Computed values

CrRu₃Si₄ (R3) was studied in r²SCAN, where its magnetization M equals 0.25 μB/atom.
Within PBEsol, VCo₂NiSi₂ (Pmc2₁) is found to have a magnetization M of 0.28 μB/atom.
In experiments on CeGa2 (P6/mmm), the saturation moment per atom is 0.4667 μB. CeGa₂ (P6/mmm) was studied in PBEsol, where its magnetization M equals 0.16 μB/atom.
When Mn5B2Si (I4/mcm) is measured, the saturation moment per atom is 0.7664 μB (polycrystal, 5 K, SQUID magnetometry). Within r²SCAN, Mn₅B₂Si (I4/mcm) is found to have a magnetization M of 1.22 μB/atom.
In the lab, FePd3 (Pm-3m) shows a saturation moment per atom of 1 μB (Cu3Au type, approximate value). Within PBEsol, L12 FePd₃ is found to have a magnetization M of 1.08 μB/atom.
Within PBE, Ni₂Hg₃Ge (Fd-3m) is found to have a magnetization M of 0.00 μB/atom.
CrTi₂TaC₄ (Cmmm) (uniaxially strained by -2% along [001]) was studied in PBE, where its magnetization M equals 0.00 μB/atom.
Measurements on LaFeO3 (orthorhombic perovskite, Pnma) find a saturation moment per atom of 0.0088 μB (single crystal, in a saturating field, weak ferromagnetic moment of canted antiferromagnet). Within PBEsol, LaFeO3 (Pm-3m) is found to have a magnetization M of 0.56 μB/atom.
Ti₃Co₃SiGe₂ (P-62m) was studied in revPBE, where its magnetization M equals 0.09 μB/atom.
BaSrRu2O6 (P4/mmm) (-4.5% biaxial strain in the (001) plane, other dimensions held) was studied in WC (remark: doubtful), where its magnetization M equals 0.25 μB/atom.
Within LDA, V3Mn3Sn2 (Pm) (at 5 GPa) (remark: doubtful) is found to have a magnetization M of 0.47 μB/atom.
CrPS₄ (C2/m) (ferromagnetic configuration) was studied in PBE+U, where its magnetization M equals 0.50 μB/atom.
In experiments on Co (Fm-3m), the saturation moment per atom is 1.7 μB (fcc, approximate value). Within PBE, fcc Co is found to have a magnetization M of 1.70 μB/atom.
Experiment gives unstrained FeCo (ordered CsCl type, Pm-3m) a saturation moment per atom of 2.5 μB (298 K, atomically ordered, approximate value). FeCo (P-6m2) (at the lattice parameters of TiCo) was studied in PBEsol (remark: doubtful), where its magnetization M equals 2.24 μB/atom.
Within PBEsol, Ce2Ru3Pt3B4 (P6/mmm) (+1.5% uniaxial strain along [0001]) (remark: doubtful) is found to have a magnetization M of 0.03 μB/atom.
Experimentally, MnSi (P213) has a saturation moment per atom of 0.2 μB (below Curie temperature). Within vdW-DF-cx, B20 MnSi is found to have a magnetization M of 0.47 μB/atom.